With r²SCAN+U, we obtain for CoFe3O6 (No. 7) a mean atomic volume of 9.8 Å³/atom.

Calculations on Na3TaO4 (No. 15) with r2SCAN meta-GGA yield an enthalpy of formation of -2.52 eV atom⁻¹.

Calculations on NiCoO2F (No. 2) with r²SCAN+rVV10 yield an enthalpy of formation of -1.50 eV atom⁻¹.

With r2SCAN meta-GGA, we obtain for Cu2CoO4 (No. 227) a maximum on-site magnetic moment of 2.06 μB, a Js of 0.12 T and an absolute spin polarisation at the Fermi level of 3 %.

With r2SCAN meta-GGA, we obtain for beta-Pu2O3 an enthalpy of formation of -3.37 eV atom⁻¹. As measured, it has a formation enthalpy of -1656 kJ/mol (298 K, assessed from high-temperature oxygen equilibrium measurements).

With r²SCAN+U+rVV10, we obtain for Tl3CrCl5 (No. 100) an enthalpy of formation of -1.20 eV atom⁻¹.

With HSE06 hybrid DFT, we obtain for NaBeN (No. 64) a calculated electronic band gap of 2.49 eV.

With r2SCAN meta-GGA, we obtain for LiGdAl2 (Fm-3m) a modulus of rigidity of 27 GPa and an E of 68 GPa.

Calculations on Cr2ReO6 (No. 136) with r²SCAN+rVV10 yield an enthalpy of formation of -2.17 eV atom⁻¹.

With r2SCAN meta-GGA, we obtain for Mg2CdWO6 (No. 146) an enthalpy of formation of -2.41 eV atom⁻¹.

Calculations on CsNa2AuS2 (No. 58) with HSE06 hybrid DFT yield a calculated direct gap Eg^dir of 3.23 eV, a ρ of 4.15 g/cm3 and a decomposition energy ΔEd (compound minus competing phases) of -5 meV atom⁻¹.

Calculations on SO2Cl2 (No. 43) with rev-vdW-DF2 yield a magnetic moment per atom of 0.00 μB/atom.

With PET-MAD, we obtain for ZrIrSi (No. 62) (temperature: 1600) an average coefficient of linear thermal expansion between 300 K and 1600 K from MD simulations using a universal machine-learning potential of 9.6 ppm/K and a thermal expansion anisotropy (max − min over the cell axes) from 300 K to 1600 K in MD with a universal interatomic potential of 1.6 ppm/K.

Calculations on PdAuSn3Bi3 (No. 160) with r2SCAN meta-GGA yield an enthalpy of formation of -0.10 eV atom⁻¹.

With r2SCAN meta-GGA, we obtain for Ga3Al3O6N2 (R-3m) a ρ of 5.05 g/cm3 and an atomisation energy per atom of 5.47 eV atom⁻¹.

Calculations on NaCl-type TmN with HSE06 hybrid DFT (remark: 4f levels left out) yield a calculated direct gap Eg^dir of 1.52 eV.